{"compound": "MgAu5P", "space_group": "P4/mmm", "method": "DFT (r2SCAN)", "volume per atom [A^3/atom]": 17.8}
{"compound": "Ga4AlBAs6", "space_group": "P3m1", "system": "+1% (11-20) biaxial strain", "method": "GFN1-xTB (tight binding)", "volume per atom [A^3/atom]": 22.0}
{"compound": "C5FeO5", "space_group": "C2/c", "system": "under 2 GPa pressure", "method": "r2SCAN+D3(BJ)", "volume per atom [A^3/atom]": 13.3, "measured": "C5FeO5 (C2/c) at ambient pressure: volume 16.01 Å³/atom (diffraction)"}
{"compound": "MgZn4S2Se3", "space_group": "R3m", "method": "PET-OMat-S (machine-learned potential)", "volume per atom [A^3/atom]": 22.8}
{"compound": "Y4SnN5", "space_group": "I4/m", "method": "DFT-PBEsol", "volume per atom [A^3/atom]": 14.3}
{"compound": "NbPt3", "space_group": "Pmmn", "system": "-1% (100) biaxial strain", "method": "DFT (r2SCAN)", "volume per atom [A^3/atom]": 15.5, "measured": "unstrained NbPt3 (P21/m): volume 15.35 Å³/atom (diffraction)"}
{"compound": "BaSrRhH5", "space_group": "Imm2", "system": "+1.2% uniaxial strain along [100]", "method": "vdW-DF-cx", "volume per atom [A^3/atom]": 14.6}
{"compound": "Hf4NbSe5Te5", "space_group": "P3m1", "method": "rev-vdW-DF2", "volume per atom [A^3/atom]": 26.7}
{"compound": "CdZn7S5Se3", "space_group": "P3m1", "method": "DFT-PBEsol", "volume per atom [A^3/atom]": 21.1}
{"compound": "V6Cu3Ag", "space_group": "Amm2", "system": "-2% (100) biaxial strain", "method": "SevenNet-0 (machine-learned potential)", "remark": "doubtful: it relaxed to a cell whose proportions differ from the given one's by over 8%", "volume per atom [A^3/atom]": 13.3}
{"compound": "Ni9GaGe2", "space_group": "P4/mmm", "method": "DFT-PBEsol", "volume per atom [A^3/atom]": 11.0}
{"compound": "CsRb2MnO4", "space_group": "I-4", "method": "PET-OMat-S (machine-learned potential)", "volume per atom [A^3/atom]": 24.2}
{"compound": "palladium monotelluride (PdTe)", "space_group": "Fm-3m", "method": "hybrid DFT (HSE06)", "volume per atom [A^3/atom]": 21.2, "measured": "PdTe (P63/mmc): volume 21.17 Å³/atom (diffraction)"}
{"compound": "NiAuAgIn2", "space_group": "P3m1", "method": "DFT-PBEsol", "volume per atom [A^3/atom]": 18.6}
{"compound": "Zr2TiMg3", "space_group": "P4/mmm", "method": "hybrid DFT (HSE06)", "volume per atom [A^3/atom]": 20.7}
{"compound": "Fe2CoGe", "space_group": "P4/mmm", "method": "hybrid DFT (HSE06)", "remark": "doubtful", "volume per atom [A^3/atom]": 12.9}